Simulation summary

[optB88-vdW] kalsilite (KAlSiO4) (P6_3, No. 173), -3% biaxial strain in (11-20), no Poisson relaxation: electron effective mass = 0.50 mₑ
[PBEsol0] cubic perovskite lead metastannate: computed electronic band gap = 3.34 eV [expt.: PbSnO3 (Fd-3m): band gap 2.8 eV (powder, UV-vis diffuse reflectance)]
[HSE06@PBE] SnSi2O6 (C2, No. 5), (001) biaxial strain, ε = -1.5%: computed minimum direct energy gap = 5.456 eV
[PBE+D3(BJ)] Al2NP (P-6m2): V/N = 19.2 A^3/atom